ilmenite-type zinc tin trioxide, (0001) facet, 9.5 Å slab by PBE0@PBE -> ionization energy 8.70 eV
monoclinic AgSbS3 [C2/m] by PET-MAD-S 1.6 (machine-learned potential) -> volume 25.7 Å³/atom
alpha-tin(II) oxide [P4/nmm] by DFT (LDA) -> density of states within about 0.2 eV of the Fermi level 0.032 states/eV per atom
LiAlSi2O6 [C2/c] by HSE06@PBE -> theoretical band gap 7.23 eV
ZrPtGe [F-43m], (110) surface, 8.7 Å film by DFT-PBE -> electron affinity 3.87 eV
orthorhombic Si4CSn3 [Pmm2] by PET-MAD-S 1.6 (machine-learned potential) -> volume 21.9 Å³/atom
tetragonal dinickel boride [I4/mcm], (101) facet, 4.9 Å slab by DFT-PBE (remark: doubtful) -> density of states within about 0.2 eV of the Fermi level 0.541 states/eV per atom
atokite (Pd3Sn), (111) facet, 4.7 Å slab by DFT-HSE06 -> theoretical band gap 0.00 eV
orthorhombic Si2GeO6 [C222] by DFT (LDA) (remark: doubtful: it includes the strain energy of another functional's geometry) -> energy of mixing from SiO2 and GeO2 in the P6222 structure 2.632 meV/atom
orthorhombic Mg2Zn2S3Se [Amm2] by MACE-MPA-0+D3(BJ) (machine-learned potential) -> volume 21.8 Å³/atom
tetragonal PrNi2B2C [I4/mmm], (100) facet, 3.6 Å slab by DFT-PBEsol -> work function 4.09 eV
EuGe2-type calcium disilicide [P-3m1] by LDA (VWN) -> density of states within about 0.2 eV of the Fermi level 0.198 states/eV per atom, mean Fermi velocity 6.397 10⁵ m/s
monoclinic Ga2AlP2As [Cm], (010) facet, 7.8 Å slab by PBE0@PBE -> electron affinity 3.59 eV
orthorhombic Sc3InN4 [Cmmm], point defect V_{N}^0 (next to 1 In and 5 Sc), 32-atom cell, chemical potentials of the pure elements by DFT (LDA) (remark: doubtful: it includes the strain energy of another functional's geometry) -> formation energy 4.06 eV
Ba3Sr3GaBiO2 [P-4m2] by DFT-PBE -> lattice constant a 5.324 Å, lattice constant c 10.64 Å
rhombohedral Pd4Al3Ge [R3], point defect Sb_{Ge}, 1/4 substitution by MACE-MPA-0 (machine-learned potential) -> substitution energy 0.51 eV
orthorhombic WMoGeSi3 [Amm2] by SevenNet-l3i5 (machine-learned potential) -> volume 14.1 Å³/atom
cubic lanthanum monoxide [Fm-3m], (110) facet, 3.6 Å slab by DFT-PBEsol -> mean distance to the nearest neighbour 2.239 Å, distance between the film's outermost nuclei 2.135 Å, shortest distance between two atoms 2.239 Å
CoWP [Pnma], (001) surface, 13.4 Å film by DFT-PBE -> work function 4.35 eV
orthorhombic calcium diiodide [Pnnm], (001) facet, 9.1 Å slab by DFT (LDA) -> ionization energy 6.25 eV
orthorhombic sodium plumbite [P2_12_12_1] by rev-vdW-DF2 -> theoretical widest gap near the Fermi level 2.222 eV, theoretical gap between filled and empty levels 2.222 eV
orthorhombic Fe2CoNi [Pmmm], (110) facet, 4.0 Å slab by DFT (LDA) -> density of states within about 0.2 eV of the Fermi level 1.040 states/eV per atom, spin polarisation near the Fermi level -61.15 %, largest spin moment on one atom 2.820 μB
hexagonal lanthanum sesquioxide, (0001) facet, 6.0 Å slab by DFT-r2SCAN -> ionization energy 5.79 eV
orthorhombic NaLiH4O2Cl2 [Cmcm] by HSE06@PBE -> theoretical band gap 6.47 eV
orthorhombic HfZrC2 [Pmmn], (010) facet, 4.6 Å slab by PET-OMat-S (machine-learned potential) -> surface energy 1.70 J/m2
trigonal Pb3C2Ge [P3m1], (11-20) facet, 8.0 Å slab by DFT (LDA) -> ionization energy 4.35 eV
orthorhombic HfTiZr2O8 [C222] by MACE-MPA-0 (machine-learned potential) -> volume 14.0 Å³/atom
Y2Sc3In3N8 [Pmm2] by PET-OMat-S (machine-learned potential) -> volume 12.9 Å³/atom
SrMg2FeH8 [P-3m1], (10-10) surface, 3.9 Å film by DFT-HSE06 (remark: doubtful) -> ionization energy 5.24 eV
cubic magnesium monoxide [Fm-3m] by DFT-r2SCAN -> shear modulus (Hill average) 135.1 GPa, Young's modulus (Hill average) 319.1 GPa, elastic constant C11 310.7 GPa, elastic constant C12 94.66 GPa, elastic constant C44 157.0 GPa, Poisson's ratio (Hill average) 0.181; vs experiment: shear modulus 130.3 GPa (rock salt, single crystal, 300 K, Brillouin light scattering with XRD), Young's modulus 310 GPa (NaCl type, polycrystal), C11 289.2 GPa (single crystal, 298 K), C12 95.4 GPa (rocksalt, single crystal, Brillouin scattering), C44 156.13 GPa (single crystal, 298 K), Poisson's ratio 0.175
monoclinic WMo2 [C2/m], (010) facet, 4.4 Å slab by DFT-PBEsol -> surface energy 3.17 J/m2
α-Ta2C [P-3m1], (10-10) surface, 13.4 Å film by DFT-PBE -> work function 3.15 eV